We ran DFT-PBEsol on Al1 La2 O6 Sc1 in P-6m2 and found that its lattice constant a is 3.724 Å, its lattice constant c is 11.73 Å, its density is 5.256 g/cm³ and its mean distance to the nearest neighbour is 2.043 Å. When Bi1 Sb1 Te3 in Pnma is calculated with DFT-PBEsol (remark: doubtful: the gap is so narrow that the bands may be inverted), the mean electron mass is 0.22 m_e. We ran PET-OMat-S (machine-learned potential) on Hf2 O8 Pb1 Si1 in Pm and found that its lowest optical phonon at the zone centre (negative if imaginary) is -189.8 cm⁻¹. When γ-silver monoiodide (+3% biaxial strain in the (001) plane) is calculated with DFT-PBE, the energy relative to the unstrained cell is 3.371 meV/atom and the mean in-plane stress, positive in tension is 0.495 GPa. When a sheet of SnSeTe (on the lattice of WSeTe) is calculated with DFT-PBE (remark: doubtful), the density of states within about 0.2 eV of the Fermi level is 0.479 states/eV per atom. We ran DFT (LDA) on a 2D slab of moly disulfide (+1.6% uniaxial strain in its plane, at right angles to a shortest lattice vector, other dimensions held) and found that its ionization energy is 6.0 eV. When ZrTiO4 (alloy, Pbcn) is measured, the band gap is 3.65 eV (diffuse reflectance at room temperature). We ran DFT-PBE on zirconium titanate in P21212 and found that its calculated band gap is 2.7 eV. When Sr3CrNiO6 in R-3c is calculated with PBE+U, the volume is 13 Å³/atom. When NbAlC2 in P3m1 is calculated with PET-OMat-S (machine-learned potential) (remark: doubtful), the shear modulus (Hill average) is 88.38 GPa, the Young's modulus (Hill average) is 230.4 GPa, the elastic constant C11 is 313.6 GPa, the elastic constant C12 is 195.7 GPa, the elastic constant C13 is 96.12 GPa and the elastic constant C33 is 358.0 GPa. When O6 Ru1 Ti1 V2 in R3 is calculated with DFT-HSE06, the largest spin moment on one atom is 1.910 μB. When Au1 Ga2 Zn2 in Ccc2 is calculated with DFT-PBE, the density is 8.508 g/cm³, the mean distance to the nearest neighbour is 2.648 Å, the lattice constant a is 5.196 Å, the lattice constant b is 12.21 Å, the lattice constant c is 5.749 Å and the mean distance from the Ga site to its 5 nearest neighbours is 2.697 Å. When C5 Ge1 Si4 in R3m is calculated with rev-vdW-DF2, the energy of formation is 0.4 eV/atom. We ran SCAN on a 2D slab of bismuth sulphide (-1% biaxial strain in its plane) and found that its mean electron mass is 0.30 m_e. We ran DFT (LDA) on InAlSeTe in P3m1 (remark: doubtful: the gap is so narrow that the bands may be inverted) and found that its mean electron mass is 0.10 m_e. When a 2D slab of tin(II) oxide (+2.4% uniaxial strain in its plane, at right angles to a shortest lattice vector, other dimensions held) is calculated with RPBE, the energy relative to the unstrained cell is 1.803 meV/atom and the uniaxial stress, positive in tension is 0.754 N/m. When Ba1 Ga8 Sr1 in C2/m (+2% uniaxial strain along [100]) is calculated with DFT-PBE, the longest distance from Ba to its first shell of neighbours is 3.651 Å and the mean transverse strain is -0.712 %. We ran DFT-PBE on Fe1 Ni1 Pt1 Ti1 in Pmmm (on the lattice of MnFePtNi) and found that its calculated band gap is 0.0 eV. When V3Ni20B6 in Fm-3m is calculated with DFT-PBE, the net moment is 0.0 μB/atom. When Ga1 In1 O6 Sc2 in P-3m1 (+1.5% uniaxial strain along [0001], other dimensions held) is calculated with DFT-PBE, the lowest optical phonon at the zone centre (negative if imaginary) is 56.03 cm⁻¹, the mean electronic relative permittivity is 4.814 and the long-wavelength refractive index (mean over directions) is 2.194. We ran DFT-PBEsol on C1 Hf2 N4 Nb3 in Cm and found that its energy of formation is -1.4 eV/atom. Measurements on CoFe (Pm-3m) find an ordered moment of 2.9 μB (for Fe, ordered alloy, neutron diffraction and magnetometer). When B2 CoFe in Pm-3m is calculated with DFT-PBE, the spin polarisation near the Fermi level is -56.62 % and the largest spin moment on one atom is 2.780 μB. When Hf1 O6 Si1 Zr1 in P3m1 is calculated with GW (G0W0@PBE), the calculated smallest direct gap is 3.738 eV. We ran LDA (VWN) on Co1 Hf1 Ni1 Si2 in P42/mmc and found that its density of states within about 0.4 eV of the Fermi level is 0.668 states/eV per atom and its largest spin moment on one atom is 0.001 μB. We ran DFT-PBE on elemental manganese in Im-3m (remark: not the ground state) and found that its net moment is 0.9 μB/atom.